DFT-PBEsol gives Nb1 S1 in P-6m2, hexagonal (+0.75% uniaxial deformation along [1-100]) an average volume per atom of 15.2 Å³/atom. In experiments on unstrained Nb1 S1 (P-6m2), the volume is 15.55 Å³/atom (diffraction).